## Eu1 O6 S2 Sr1 (Pm)
r²SCAN+rVV10 results
calculated least direct gap: 0.91 eV

## Eu1 Hg2 (P6/mmm)
r2SCAN results
volume: 27 Å³/atom
experiment: volume = 26.42 Å³/atom (diffraction)